Calculated properties

crystal; symmetry; system; theory; remark; result; lab value
Pd5 Zn3; Cmmm; -; DFT-PBEsol; -; calculated band-gap energy 0.00 eV; -
C10H24P2O4; C2/m; +2% uniaxial strain along [001], other dimensions held; rVV10; -; "ΔE vs. the undeformed cell 0.179 meV atom⁻¹; axial stress under uniaxial loading (tensile positive) 0.265 GPa"; -
Ba2 Li3 Ni1 Si2; P3m1; -; DFT (r2SCAN); -; "theoretical density 3.778 g/cm³; mean nearest-neighbour (NN) spacing 2.652 angstrom; unit-cell parameter a 4.359 angstrom; c-axis lattice parameter 10.96 angstrom; mean distance between the lithium site and the 6 closest atoms 2.577 angstrom"; -
Ga1 Ni1 Pt1 Rh1; F-43m; +2.25% (110) biaxial strain; DFT-PBEsol; -; "μ_orb of the most magnetic element 0.045 μB; ΔE vs. the undeformed cell 13.21 meV atom⁻¹; mean in-plane normal stress in the tension-positive convention 6.881 GPa"; -
Al1 F3 Nb1; Pm-3m; -; DFT-PBEsol; -; E_f -1.46 eV/atom; -
Al1 Li1 O2; P6_3/mmc; -; MS2; -; average electron effective mass 0.47 m0; -
Ca1 Cl8 Mg1 Sr2; Cmmm; +1% (100) biaxial strain; DFT-PBEsol; -; calculated band-gap energy 4.73 eV; -
Co4 Fe3 Sn2; P-3m1; -; DFT (r2SCAN); -; net magnetization 1.60 μ_B/atom; -
Nb1 Sb1 Te1; P4/nmm; -; DFT-PBEsol; -; E_f -0.03 eV/atom; -
Ag2 Si2 U1; I4/mmm; -; hybrid DFT (HSE06); -; net magnetization 0.59 μ_B/atom; -
Au1 Cu1 Li8; I4_1/a; +1% (001) biaxial strain; LDA+SOC; -; "DOS near EF (about ±0.4 eV) 0.358 states/eV per atom; ΔE vs. the undeformed cell 0.450 meV atom⁻¹; mean in-plane normal stress in the tension-positive convention 0.409 GPa"; -
Cu1 Ge1 Zr1; I4/mmm; -; PET-OMat-S (machine-learned potential); -; E_f -0.58 eV/atom; -
TlSbF8; Amm2; -; GW (G0W0@r²SCAN); -; "calculated minimum vertical band gap 4.438 eV; median energy of optical excitations 13.74 eV"; -
C1 Mo2 Sn1; R3m; -; RPA@r²SCAN; -; E_f 0.01 eV/atom; -
Co1 Cu1 S2 Y4; Amm2; +1.5% (001) biaxial strain; WC; -; "DOS near EF (about ±0.2 eV) 0.614 states/eV per atom; ΔE vs. the undeformed cell 5.495 meV atom⁻¹; mean in-plane normal stress in the tension-positive convention 2.722 GPa"; -
Ca2Pd4As3Sb; P-4m2; on the lattice of Ba2Pd4As3Sb; DFT-PBEsol; -; DOS near EF (about ±0.2 eV) 0.510 states/eV per atom; -
ordered ZnSe0.125Te0.875; Pmm2; under +3.6% shear between [100] and [001]; DFT-PBEsol; -; "strong-absorption edge at α = 10 × 10⁴ cm⁻¹ 2.392 eV; reflectance (589 nm) 31.54 %; real refractive index (589 nm) 3.541; optical extinction coefficient at a wavelength of 589 nm 0.260; real refractive index (193 nm) 1.458"; -
Nb1 S1 Se3 W1; C2/m; -; r²SCAN+D3(BJ); -; volume per atom 20.7 A^3/atom; -
Cu6 Mn1 Mo1; P-6m2; -; N12; "not the ground state; doubtful: it includes the strain energy of another functional's geometry"; E_f 0.30 eV/atom; -
AlGa3AsSb3; P3m1; -; DFT (r2SCAN); -; volume per atom 27.5 A^3/atom; -
CrPtF6; P-31c; -; r²SCAN+rVV10; -; net magnetization 0.50 μ_B/atom; -
enargite-type Cu3PSe4; -; -; DFT (r2SCAN); -; volume per atom 20.4 A^3/atom; volume 20.39 Å³/atom (diffraction)
N1 O1 Sn4; I4_1md; -; DFT (r2SCAN); -; calculated band-gap energy 0.00 eV; -
Pb7SnS8; Fm-3m; -; SOGGA; -; E_f -0.52 eV/atom; -